DFT results

Crystal	Symmetry	System	Method	Remark	Average volume per atom [Å³ per atom]	measured
Al₃S₄	C2/m	-	r2SCAN+D4	-	17	-
Cd₆S₂SeTe₃	P3m1	-	r²SCAN	-	31	-
SrCaSn₂O₆	P4/mmm	-	SCAN+rVV10	-	13	-
CSe2	P42/mnm	at 4 GPa	HSE06+D3	-	24	-
C7H4Br2Se	P21/m	-	r2SCAN+D3(BJ)-ATM	-	14	-
LaIBr	P2₁/m	-	vdW-DF-C09	-	35	-
Ga₂Al₂AsSb₃	Fmm2	ordered Aem2 structure	r²SCAN	-	27	-
W₂Pt₂AlCu	P2₁/m	-	r²SCAN	-	15	-
Sn4GeTe5	I4/mmm	+3% uniaxial strain along [001]	GGA-PBEsol	-	31	-
Al₂S₃	C2/c	-	GGA-PBEsol	-	18	-
VHg	Pm3̄m	-	MACE-MPA-0 (machine-learned potential)	not the ground state	18	-
Lu₂SeO₅	Aem2	-	r2SCAN+D3(BJ)	-	14	-
TaNb₂Se₆H₃	Cm	Cm ordering, 67% unlike pairs	HSE06+D3	-	17	-
SO₂	Aea2	-	HSE06+D3	-	19	volume 18.45 Å³/atom (143 K, diffraction)
TiMo₂TaS₈	P6̄m2	-0.8% uniaxial deformation along [11̄00]	r2SCAN+D3(BJ)	-	18	-
Ta₄ReWMnFe	Pmm2	-	GGA-PBEsol	-	15	-
MnAl	Pm3̄m	tetrahedral spin order	r²SCAN	doubtful	14	-
Mo₆SnPb	Pm3̄	(001) biaxial strain, ε = +0.75%	PET-OMAD-S (machine-learned potential)	-	17	-
Au₂CuSn	Fm3̄m	external pressure of 4 GPa	PET-OMat-S (machine-learned potential)	-	18	-
Mg₇CuO₈	P4/mmm	-	r2SCAN+rVV10	-	9	-
SbAs₅S₃Se₆	Cm	-	rev-vdW-DF2	-	23	-
Cr₂GaC MAX phase	P6₃/mmc	(0001) biaxial strain, ε = -1%	optPBE-vdW	-	11	-
Zr₂NiS₄	Cm	-3% uniaxial deformation along [010]	r²SCAN	-	19	-
TmMn₂Ge₂	I4/mmm	(110) biaxial strain, ε = +1.5%	GGA-PBEsol	-	16	-